Simulation summary

r²SCAN predicts that CaHgF4 [P4/mmm] has a r2SCAN high-frequency relative permittivity of 2.70.

r²SCAN predicts that YCu2ScS4 [P2/m] has a r2SCAN high-frequency relative permittivity of 7.99.

r²SCAN gives Ga5V4O16(PO4)·H2O [P1, No. 1] a r2SCAN high-frequency relative permittivity of 2.80.

r²SCAN predicts that In2RbSe6Y3 [P-1, No. 2] has a r2SCAN high-frequency relative permittivity of 6.93.

r²SCAN gives Se4SnTe8Zn11 [P1, No. 1] a r2SCAN high-frequency relative permittivity of 8.03.

r²SCAN gives Be3Hf2O7 [P-42_1m, No. 113] a r2SCAN high-frequency relative permittivity of 4.02.

r²SCAN predicts that As4GeSnZn2 [I-4, No. 82] has a r2SCAN high-frequency relative permittivity of 13.77.

r²SCAN predicts that BLiO4Si [I-4, No. 82] has a r2SCAN high-frequency relative permittivity of 2.61.

r²SCAN predicts that In2SSe [P3m1, No. 156] has a r2SCAN high-frequency relative permittivity of 6.38.

r²SCAN predicts that CaPbS2 [I4_1/amd, No. 141] has a r2SCAN high-frequency relative permittivity of 8.38.

r²SCAN gives S2Sn [Fd-3m, No. 227] a r2SCAN high-frequency relative permittivity of 6.45. Experiment gives S2Sn (P-3m1) an electronic permittivity of 5.7 (along c).

r²SCAN predicts that AlBe2CuTe4 [I-42m, No. 121] has a r2SCAN high-frequency relative permittivity of 7.67.